crystal; symmetry; system; theory; result; lab value
Pt3AuBi8; R-3, #148; -; PBEsol; atomic volume 25.9 Å³ per atom; -
Sn2SiSe3S; Cm, #8; Cm atomic arrangement with 56% mixed pairs; MACE-MPA-0 (machine-learned potential); atomic volume 31.7 Å³ per atom; -
high quartz (SiO2); -; -; optB86b-vdW; calculated smallest valence-to-conduction band gap at the same k-point 5.832 eV; SiO2 (P42/mnm): optical gap = 8.75 eV (single crystal, 290 K, optical absorption threshold)
MgHg7S5Se3; P3m1, #156; -; SevenNet-0 (machine-learned potential); formation enthalpy -0.29 eV/atom; -
C4H20Cl6Ir2O6; P-1, #2; +0.8% biaxial strain parallel to (001); r²SCANh; calculated band gap 3.40 eV; -
Tm2O2Se; P-3m1, #164; -; LDA (VWN); net magnetization 0.76 μB/atom; -
Nb2RuCo3; R-3m, #166; -1.5% biaxial strain parallel to (0001); r2SCAN; "lattice constant a 4.696 angstrom; lattice parameter c 12.21 angstrom; crystal density 9.907 g/cm³; ⟨dNN⟩ 2.504 angstrom; minimum first-shell distance around Nb 2.768 angstrom; distance from niobium to the furthest atom in its first coordination sphere 2.941 angstrom"; -
AlGaS2Te; Pmm2, #25; -; PBEsol; atomic volume 25.2 Å³ per atom; -